Simulation summary

DD-PBE0 gives Ir at the Ga position (IrGa) in rhombohedral lanthanum gallium oxide in #167 (1 out of 8) a calculated largest eigenvalue gap in the neighborhood of the Fermi level of 4.419 eV and a calculated gap between the highest occupied and lowest unoccupied levels of 4.419 eV. In experiments on undoped LaGaO3 (Pnma), the band gap is 4.4 eV.

DFT (PBEsol) predicts that P at the O position (PO) (4-fold site) in NbTlBa2O6 in #12 (1 out of 24) has a calculated largest eigenvalue gap in the neighborhood of the Fermi level of 0.506 eV and a calculated gap between the highest occupied and lowest unoccupied levels of 0.506 eV.

DSH predicts that MgCdZn2O4 in P2/m has a calculated largest eigenvalue gap in the neighborhood of the Fermi level of 3.256 eV and a calculated gap between the highest occupied and lowest unoccupied levels of 3.256 eV.

DSH gives a neutral Te-on-S antisite (site 2 of 3) in Pb2Cd2S3Te in Pm (32-atom cell) a calculated largest eigenvalue gap in the neighborhood of the Fermi level of 1.754 eV and a calculated gap between the highest occupied and lowest unoccupied levels of 1.754 eV.

optB88-vdW gives Ga4InN5 in #8 a calculated largest eigenvalue gap in the neighborhood of the Fermi level of 1.182 eV and a calculated gap between the highest occupied and lowest unoccupied levels of 1.182 eV. When In0.20Ga0.80N (alloy, P63mc) is measured, the band gap is 2.4 eV (film, 298 K, n-type, corrected for Fermi energy using interpolated electron mass, resonant Raman scattering).

DFT (PBEsol) predicts that Au substituting for Si in Cu2HgSiS4 in Pmn21 (1 in 4) has a calculated largest eigenvalue gap in the neighborhood of the Fermi level of 0.328 eV and a calculated gap between the highest occupied and lowest unoccupied levels of 0.000 eV.

hybrid DFT (HSE06) predicts that Cl at the F position (ClF) in lanthanum sulfofluoride in #187 (1 out of 18) has a calculated largest eigenvalue gap in the neighborhood of the Fermi level of 2.478 eV and a calculated gap between the highest occupied and lowest unoccupied levels of 2.478 eV. Experiment gives undoped LaSF (P4/nmm) a band gap of 2.71 eV (powder, diffuse reflectance).

hybrid DFT (HSE06) gives Fe at the Ge position (FeGe) in ScGeNbO6 in #102 (25% Fe-doped) a calculated largest eigenvalue gap in the neighborhood of the Fermi level of 1.709 eV, a calculated gap between the highest occupied and lowest unoccupied levels of 1.709 eV, a total magnetic moment per cell of 4 μB and a largest on-site spin moment of 3.449 μB.

DFT (r2SCAN) predicts that Ba3Ru2NiO9 in P-3m1 (remark: not the ground state) has a calculated largest eigenvalue gap in the neighborhood of the Fermi level of 0.582 eV and a calculated gap between the highest occupied and lowest unoccupied levels of 0.582 eV.

hybrid DFT (HSE06) predicts that Pb6S5Te in P-3m1 has a calculated largest eigenvalue gap in the neighborhood of the Fermi level of 0.918 eV and a calculated gap between the highest occupied and lowest unoccupied levels of 0.918 eV.

DFT (r2SCAN) predicts that P substituting for O (site 3 of 4) in hexagonal YGaO3 in P63cm (1 in 18) has a calculated largest eigenvalue gap in the neighborhood of the Fermi level of 0.819 eV and a calculated gap between the highest occupied and lowest unoccupied levels of 0.819 eV.

hybrid DFT (HSE06) predicts that Ga7P4As3 in Cm has a calculated largest eigenvalue gap in the neighborhood of the Fermi level of 2.005 eV and a calculated gap between the highest occupied and lowest unoccupied levels of 2.005 eV.

DD-r2SCANH predicts that Te substituting for I in SrAcO2I in I4mm (1 in 5) has a calculated largest eigenvalue gap in the neighborhood of the Fermi level of 2.994 eV, a calculated gap between the highest occupied and lowest unoccupied levels of 1.845 eV, a total magnetic moment per cell of 1 μB and a largest on-site spin moment of 0.562 μB.

hybrid DFT (HSE06) gives Fe substituting for B in BN in F-43m (1 in 27) (remark: doubtful) a calculated largest eigenvalue gap in the neighborhood of the Fermi level of 2.911 eV. Experiment gives undoped BN (cubic, F-43m) a band gap of 6.5 eV.

hybrid DFT (HSE06) predicts that neutral antisite Br on the Y sublattice (BrY) in a sheet of yttrium tribromide (32 atoms/cell) has a calculated largest eigenvalue gap in the neighborhood of the Fermi level of 3.140 eV, a calculated gap between the highest occupied and lowest unoccupied levels of 0.713 eV, a total magnetic moment per cell of 2 μB and a largest on-site spin moment of 0.645 μB.

hybrid DFT (HSE06) gives Cu at the Ge position (CuGe) in α-PbO2-type germanium(IV) oxide in #60 (1 out of 8) a calculated largest eigenvalue gap in the neighborhood of the Fermi level of 2.160 eV, a calculated gap between the highest occupied and lowest unoccupied levels of 0.829 eV, a total magnetic moment per cell of 1 μB and a largest on-site spin moment of 0.579 μB. As measured, undoped GeO2 (rutile, P42/mnm) has a band gap of 4.68 eV (10 K, optical absorption).

DD-RSH-CAM gives ScYAs2O8 in #119 a calculated largest eigenvalue gap in the neighborhood of the Fermi level of 7.942 eV and a calculated gap between the highest occupied and lowest unoccupied levels of 7.942 eV.

DSH gives Cr at the vanadium position (Cr_V) in zircon-type yttrium vanadate (1 out of 8) (remark: doubtful) a calculated largest eigenvalue gap in the neighborhood of the Fermi level of 4.745 eV. Measurements on undoped YVO4 (zircon, I41/amd) find a band gap of 3.8 eV (single crystal, optical absorption and reflectance).

DFT (LDA) gives neutral antisite Br on the Cl sublattice (BrCl) in Cs2TeCl4Br2 in #139 (36 atoms/cell) a calculated largest eigenvalue gap in the neighborhood of the Fermi level of 2.260 eV and a calculated gap between the highest occupied and lowest unoccupied levels of 2.260 eV.

HSE12s predicts that β-MoSi2 in P6222 has a calculated largest eigenvalue gap in the neighborhood of the Fermi level of 0.512 eV and a calculated gap between the highest occupied and lowest unoccupied levels of 0.512 eV.

DFT (PBEsol) predicts that AlAgSiS4 in #82 has a calculated largest eigenvalue gap in the neighborhood of the Fermi level of 2.793 eV and a calculated gap between the highest occupied and lowest unoccupied levels of 2.793 eV.

hybrid DFT (HSE06) predicts that neutral antisite Ga on the P sublattice (GaP) (site 4 of 5) in Ga8P5Sb3 in #6 (32 atoms/cell) has a calculated largest eigenvalue gap in the neighborhood of the Fermi level of 0.315 eV and a calculated gap between the highest occupied and lowest unoccupied levels of 0.000 eV.

hybrid DFT (HSE06) gives Cl at the F position (ClF) in potassium tetrafluoridobromate(III) in #140 (1 out of 16) a calculated largest eigenvalue gap in the neighborhood of the Fermi level of 4.809 eV and a calculated gap between the highest occupied and lowest unoccupied levels of 4.809 eV.

HISS gives Sc at the Te position (ScTe) in alpha-tellurium(IV) oxide (1 out of 16) a calculated largest eigenvalue gap in the neighborhood of the Fermi level of 4.189 eV, a calculated gap between the highest occupied and lowest unoccupied levels of 0.000 eV, a total magnetic moment per cell of 1 μB and a largest on-site spin moment of 0.104 μB. Measurements on undoped TeO2 (α, P41212) find an optical gap of 3.75 eV.

DD-r2SCANH predicts that Se at the S position (SeS) (site 1 of 2) in Ga3In3S2Te4 in #8 (1 out of 6) has a calculated largest eigenvalue gap in the neighborhood of the Fermi level of 1.977 eV and a calculated gap between the highest occupied and lowest unoccupied levels of 1.977 eV.

DFT (r2SCAN) predicts that Ta at the Sc position (TaSc) in monoclinic wolframite scandium orthoniobate (1 out of 4) has a calculated largest eigenvalue gap in the neighborhood of the Fermi level of 3.339 eV and a calculated gap between the highest occupied and lowest unoccupied levels of 0.260 eV. Experimentally, undoped ScNbO4 (monoclinic wolframite-type, P2/c) has a band gap of 4.8 eV (powder, UV-vis diffuse reflectance).

DD-r2SCANH gives a neutral missing N atom (VN) (site 7 of 8) in Ga3InSc4N8 in #156 (48 atoms/cell) (remark: doubtful: the k-mesh, or the interpolation on it, may be too coarse) a calculated largest eigenvalue gap in the neighborhood of the Fermi level of 1.561 eV, a total magnetic moment per cell of 0.500 μB and a largest on-site spin moment of 0.052 μB.

r2SCAN+rVV10 predicts that rhombohedral chromic chloride has a calculated largest eigenvalue gap in the neighborhood of the Fermi level of 2.349 eV and a calculated gap between the highest occupied and lowest unoccupied levels of 2.349 eV. As measured, CrCl3 (R-3) has an optical gap of 1.76 eV (single crystal, low-temperature absorbance).

DD-r2SCANH predicts that a neutral missing P atom (VP) (next to 1 Al, 2 Ga and 1 In) in AlGaInP3 in #4 (24 atoms/cell) has a calculated largest eigenvalue gap in the neighborhood of the Fermi level of 0.896 eV and a calculated gap between the highest occupied and lowest unoccupied levels of 0.000 eV.

HISS predicts that Ti at the Al position (TiAl) in 2H-copper aluminum dioxide (1 out of 18) (remark: doubtful) has a calculated largest eigenvalue gap in the neighborhood of the Fermi level of 3.790 eV.

DD-r2SCANH gives V substituting for Si in AgCuCdSiTe4 in I-4 (1 in 5) (remark: doubtful) a calculated largest eigenvalue gap in the neighborhood of the Fermi level of 0.873 eV.

hybrid DFT (HSE06) predicts that a neutral missing Al atom (VAl) in AlFeF6 in #163 (48 atoms/cell) has a calculated largest eigenvalue gap in the neighborhood of the Fermi level of 3.295 eV, a calculated gap between the highest occupied and lowest unoccupied levels of 0.076 eV, a total magnetic moment per cell of 27 μB and a largest on-site spin moment of 3.853 μB.